Simulation summary

According to r2SCAN, MoTiN2 (P-6) has a mean atomic volume of 10.5 Å3/atom.
According to PBE, hercynite (Al2FeO4) has a magnetic moment of 0.00 Bohr magnetons per atom.
As measured, PbF2 (Fm-3m) has a density of 7.75 g/cm³ (cubic) and a = 5.93 Å (β, fluorite, 298 K). According to PBE, PbF2 (Fm-3m) has a calculated density of 7.560 g/cm³, an average distance from each atom to its closest neighbor of 2.596 angstrom, a lattice constant a of 5.995 angstrom and a mean bond length between the Pb site and its 8 nearest neighbours of 2.596 angstrom.
At the r²SCAN+D3(BJ) level, W2SSe3 (P3m1) (+1.5% axial strain in the [1-100] direction) shows an E_strained − E_unstrained of 2.807 meV/atom and an applied uniaxial stress (σ > 0 for tension) of 2.977 GPa.
At the CHGNet 0.3.0+D3(BJ) (machine-learned potential) level, InTe (P63/mmc) (remark: doubtful: it relaxed to a cell whose proportions differ from the given one's by over 8%; without LO-TO splitting) shows a highest phonon wavenumber at q = 0 (without LO–TO splitting) of 176 cm⁻¹.
At the PBE level, GdGaAl2O6 (R3) (on the lattice of InGaAl2O6) (remark: doubtful) shows a hole effective mass (harmonic mean over directions) of 2.027 m_e.
According to EAM (force field), WMo (Cmmm) (+1.5% biaxial strain in the (010) plane) has an E_strained − E_unstrained of 10.87 meV/atom and a half-trace of the in-plane stress tensor (compression negative) of 7.118 GPa.
According to r2SCAN, B2 TlMg (under biaxial strain of +1.5% in the (001) plane) has an electronic density of states near the Fermi level (within about 0.2 eV) of 0.353 states/eV per atom, an avg. Fermi velocity vF of 13.78 10⁵ m/s and a half-trace of the in-plane stress tensor (compression negative) of 0.765 GPa.
Experimentally, unstrained ZrGeO4 (I41/a) has a volume of 10.41 Å³/atom (diffraction). According to MACE-MPA-0+D3(BJ) (machine-learned potential), ZrGeO4 (I-4m2) (+1.5% biaxial strain in the (110) plane) has a mean atomic volume of 12.9 Å3/atom.
At the LDA level, WZrS4 (P-6m2) ((0001) biaxial strain, ε∥ = +2%, ε⊥ = 0) (remark: doubtful: the average over energy may be far from the value at the Fermi level itself, and can even change the other way) shows an electronic density of states near the Fermi level (within about 0.2 eV) of 0.218 states/eV per atom.
Experimentally, CdTe (zincblende, F-43m) has a Poisson's ratio of 0.41, a longitudinal speed of sound of 3.35 km/s and a transverse speed of sound of 1.7 km/s (300 K). At the PBEsol level, hexagonal CdTe (initial space group Cmc21) shows a second-order elastic constant C33 of 71.51 GPa, a second-order elastic constant C44 of 11.81 GPa, an energy difference ΔE with respect to the wurtzite phase of -0.01 meV/atom, a polycrystalline Poisson's ratio ν (Hill average) of 0.351, an isotropic aggregate VP of 3.216 km/s and a transverse acoustic velocity vT in polycrystalline form of 1.540 km/s.
According to LDA (VWN), an isolated sheet of ZrPbSe2Te has a calculated energy gap of 0.00 eV.
Experiment gives HfO2 (phase not stated) a density of 10.2 g/cm³. At the PBE+D3(BJ) level, HfO2 (P-3m1) shows a lattice constant a of 3.227 angstrom, a lattice parameter c of 4.633 angstrom, a calculated density of 8.364 g/cm³, an average distance from each atom to its closest neighbor of 2.098 angstrom, a minimum first-shell coordination distance d_min of Hf of 2.098 angstrom and a maximum first-shell Hf–neighbour separation r_max of 2.098 angstrom.
When unstrained GaSe (R3m) is measured, the band gap is 2.1 eV (Photoluminescence). At the PBE+D3(BJ) level, gamma-GaSe (R3m) (under biaxial strain of -1.5% in the (0001) plane) shows a calculated energy gap of 1.12 eV.
According to rigid-ion Morse (force field), Li8SiGeO8 (Amm2) (+0.5% uniaxial strain along [010]) has an E_strained − E_unstrained of 0.089 meV/atom and an applied uniaxial stress (σ > 0 for tension) of 0.605 GPa.
At the PBE level, Y3Si6N11 (P4bm) (under 4.5 GPa) shows a lattice constant a of 9.861 angstrom, a lattice parameter c of 4.834 angstrom, a calculated density of 4.163 g/cm³, an average distance from each atom to its closest neighbor of 1.812 angstrom, a minimum first-shell coordination distance d_min of N of 1.673 angstrom and a maximum first-shell N–neighbour separation r_max of 1.750 angstrom.
Measurements on Al (fcc, Fm-3m) at ambient pressure find a melting point of 660.37 °C (99.996% purity). According to r2SCAN, fcc Al (under 4 GPa) has an electronic density of states near the Fermi level (within about 0.2 eV) of 0.341 states/eV per atom, an avg. Fermi velocity vF of 15.32 10⁵ m/s and a melting point of 1386 K.
According to PET-MAD-S 1.6 (machine-learned potential), Al2TiHf3C2 (P-3m1) (P-3m1 chemical order, 17% hetero-pairs) has a transverse acoustic velocity vT in polycrystalline form of 3.604 km/s and an elastic-constant Debye temperature TD of 470.9 K.
At the LDA (VWN)+U level, an isolated sheet of CoCl2 (uniaxial strain εxx = +2%, x ∥ shortest lattice vector) shows a magnetic moment of 1.00 Bohr magnetons per atom.
According to PBE, AlCu3Co2 (Fd-3m) has an E_form of 0.11 eV atom⁻¹.
According to Stillinger-Weber (force field), Zn5S3SeTe (Imm2) (under biaxial strain of -0.5% in the (001) plane) has an E_strained − E_unstrained of 0.431 meV/atom and a half-trace of the in-plane stress tensor (compression negative) of -0.630 GPa.
According to PBEsol, InKOSe (Pmm2) (+1.2% axial strain in the [100] direction) has a maximum first-shell In–neighbour separation r_max of 2.132 angstrom and an average strain perpendicular to the loading direction of -0.233 %.
According to CHGNet 0.3.0 (machine-learned potential), NbTaNa2O6 (R3) (under biaxial strain of +1% in the (0001) plane) has a mean atomic volume of 12.6 Å3/atom.
At the PBEsol level, VTiTaC3 (I4mm) (+0.8% biaxial strain in the (001) plane) shows a calculated energy gap of 0.00 eV.
At the PBEsol level, CuMg4Se5 (I4/mmm) (under biaxial strain of -0.75% in the (001) plane) shows a perpendicular strain ε⊥ along the (001) normal of 0.468 %.
According to PBE, InAlO3 (P63/mmc) (at 6 GPa) (remark: without LO-TO splitting) has a highest phonon wavenumber at q = 0 (without LO–TO splitting) of 773 cm⁻¹.
According to PBE, Ni2HfSb (P63/mmc) (under biaxial strain of +3% in the (11-20) plane) has a calculated energy gap of 0.00 eV.
According to r2SCAN, Au3Cu3Sn2 (P-6m2) (+2% biaxial strain in the (0001) plane) has a lattice constant a of 6.246 angstrom, a lattice parameter c of 4.094 angstrom, a calculated density of 12.23 g/cm³, an average distance from each atom to its closest neighbor of 2.713 angstrom, a minimum first-shell coordination distance d_min of Cu of 2.695 angstrom and a maximum first-shell Cu–neighbour separation r_max of 3.171 angstrom.
According to PBEsol, Mg4GeSiO8 (P3m1) has a hole effective mass (harmonic mean over directions) of 3.572 m_e, a Hill-averaged shear modulus GH of 65.71 GPa, a Hill-averaged Young's modulus of 166.2 GPa, a second-order elastic constant C11 of 174.5 GPa and a second-order elastic constant C12 of 76.50 GPa.
According to r²SCAN+rVV10, β-tin-type InSb (I-4m2) (+1% biaxial strain in the (001) plane) has an electronic density of states near the Fermi level (within about 0.2 eV) of 0.392 states/eV per atom and an avg. Fermi velocity vF of 12.59 10⁵ m/s.
At the WC level, InScO3 (R-3) shows a calculated energy gap of 3.04 eV.
At the HSE06@PBE level, a sheet of Sb2STe2 shows a calculated energy gap of 1.19 eV.